Simulation summary

Al4 Au1 Ru3 (#47) / r2SCAN / cell volume per atom 13.7 A^3/atom
Au1 Se2 Sn3 (#139) / r2SCAN+rVV10 / G-modulus 26.2 GPa / Young's modulus 69.1 GPa / Poisson's ratio 0.32 / density 7.97 g/cm^3 / B 64.0 GPa / Ranganathan–Ostoja-Starzewski anisotropy index 3.1
C12H8F3N3O (#2) / r2SCAN+rVV10 / minimum H–N interatomic distance 1.02 angstrom / minimum C–H interatomic distance 1.08 angstrom / minimum C–O interatomic distance 1.22 angstrom / minimum C–N interatomic distance 1.33 angstrom / minimum C–F interatomic distance 1.34 angstrom / first-neighbor distance r(C–C) 1.39 angstrom
Au5 Ga3 Sr2 (#115) / r2SCAN / σ_abs/V for a small spherical nanoparticle in water at λ = 400–700 nm 25 μm²/μm³ / σ_abs/V for a small spherical nanoparticle in water at λ = 700–1350 nm 4.8 μm²/μm³
C2 O6 Sr1 Tl1 (#15) / HSE06 / calculated band gap 0.00 eV
F7 H5 K2 (#14) / HSE06 / calculated smallest direct gap 9.62 eV / bandgap calculated with spin–orbit coupling (SOC) 9.61 eV
Ag1 F4 Sc1 (#65) / HSE06 / calculated band gap 4.60 eV
La2 N6 P2 Sr1 (#2) / r2SCAN / cell volume per atom 15.4 A^3/atom
S4 Sn2 U1 (#55) / HSE06 / calculated band gap 1.66 eV
LaY2Pt (Pnma) / r2SCAN / product of resistivity and electron mean free path along the least favourable axis 52.7 ×10⁻¹⁶ Ω m² / spin polarization of the current 3 %
Cs3HgF6 (P21/c) / r2SCAN / average volume of cesium atoms by Bader partitioning 37.0 Å³ / average volume of mercury atoms by Bader partitioning 16.0 Å³ / average volume of fluorine atoms by Bader partitioning 17.7 Å³
Li1 S4 Sb1 Tl2 (#82) / r2SCAN+rVV10 / minimum Sb–S interatomic distance 2.35 angstrom / minimum Li–S interatomic distance 2.41 angstrom / minimum Tl–S interatomic distance 3.11 angstrom
C8H18BrNO2SZn (#2) / r2SCAN+rVV10 / cell volume per atom 10.4 A^3/atom
La2 Ni1 Pt1 (#38) / r2SCAN / minimum Ni–Pt interatomic distance 2.87 angstrom / minimum La–Ni interatomic distance 3.03 angstrom / minimum La–Pt interatomic distance 3.04 angstrom
C3 N3 Ti8 Zn2 (#164) / r2SCAN / plasma energy ħω_p 3.01 eV / Fermi-surface rms average of vF 3.36 ×10⁵ m/s / ρλ 19.0 ×10⁻¹⁶ Ω m² / ωp,min 1.44 eV / Drude plasma energy (maximum over directions) 3.55 eV / ρλ product along the best axis 13.9 ×10⁻¹⁶ Ω m²
Li1 S2 Sm1 (#166) / r2SCAN / 5d orbital population per Sm atom (occupied states) 1.8 / 3p orbital population per S atom (occupied states) 4.9 / VBM-referenced center of mass of the occupied S 3p partial DOS -1.69 eV
C7H6N2S3 (P21/c) / r2SCAN+rVV10 / electron band mass 6.10 m_0
Cr3 O16 P4 Sb1 (#6) / r2SCAN+U shifted to the HSE06 gap / calculated absorption onset energy minus bandgap 0.19 eV / absorption threshold for vertical transitions at α = 10 μm⁻¹ 4.44 eV / direct absorption coefficient at 589 nm 0.00 per μm / ideal PCE at 0.5 μm absorber thickness (direct transitions only) 6.8 %
La2RhGe6 (P-3m1) / r2SCAN / reflectivity (450 nm) 59 % / reflectivity (550 nm) 62 % / reflectivity (633 nm) 61 % / reflectivity (650 nm) 62 %
Ni5 Si3 Yb1 (#62) / r2SCAN / E_form -0.66 eV/atom
Cd2 Sb2 Sr1 (#164) / r2SCAN+rVV10 / average volume of strontium atoms by Bader partitioning 20.7 Å³ / average volume of cadmium atoms by Bader partitioning 24.3 Å³ / average volume of antimony atoms by Bader partitioning 40.9 Å³
Ba1 Ca2 Zn6 (#191) / r2SCAN / average volume of barium atoms by Bader partitioning 26.7 Å³ / average volume of calcium atoms by Bader partitioning 15.6 Å³ / average volume of zinc atoms by Bader partitioning 26.1 Å³
C2 S2 Sc1 Y3 (#156) / r2SCAN / E_above_hull 49 meV/atom / cohesive energy 6.18 eV/atom / density 4.55 g/cm^3
F2 Fe3 O4 (#12) / r2SCAN+U / magnetic moment per atom 0.00 μB per atom
Ce1 Cl6 Mg1 Na1 (#163) / r2SCAN+U / magnetic moment per atom 0.11 μB per atom
Mg2 Pt9 Y1 (#123) / r2SCAN / product of resistivity and electron mean free path along the least favourable axis 17.6 ×10⁻¹⁶ Ω m²
Ag1 Ca1 In5 (#123) / r2SCAN / ε2^inter(0.5 eV) 64 / ε2^inter(0.75 eV) 53 / ε2^inter(1 eV) 48 / ε2^inter(1.25 eV) 41 / ε2^inter(1.5 eV) 33 / ε2^inter(2 eV) 17
Ni5 Rh6 Ru1 (#65) / r2SCAN / 3d orbital population per Ni atom (occupied states) 8.7 / mean energy of the filled nickel 3d states measured from the Fermi level -2.20 eV / 4d orbital population per Ru atom (occupied states) 7.2 / mean energy of the filled ruthenium 4d states measured from the Fermi level -3.23 eV / 4d orbital population per Rh atom (occupied states) 8.3 / mean energy of the filled rhodium 4d states measured from the Fermi level -3.06 eV
F8 Rb1 Sn2 V1 (#2) / r2SCAN+U+rVV10 / E_above_hull 21 meV/atom / density 4.49 g/cm^3 / energy of formation including the spin-orbit interaction -2.797 eV/atom
Sc5Ga2Al (I4/mcm) / r2SCAN / plasma energy ħω_p 1.88 eV / Fermi-surface rms average of vF 1.90 ×10⁵ m/s / ρλ 29.3 ×10⁻¹⁶ Ω m² / ωp,min 1.65 eV / Drude plasma energy (maximum over directions) 1.99 eV / ρλ product along the best axis 26.7 ×10⁻¹⁶ Ω m²
C5H11ClN4O (#4) / r2SCAN+rVV10 / cell volume per atom 8.8 A^3/atom; vs experiment: volume 9.14 Å³/atom (150 K, diffraction)
Au1 Fe2 Ni1 (#99) / r2SCAN / minimum Fe–Ni interatomic distance 2.43 angstrom / first-neighbor distance r(Fe–Fe) 2.51 angstrom / minimum Ni–Au interatomic distance 2.68 angstrom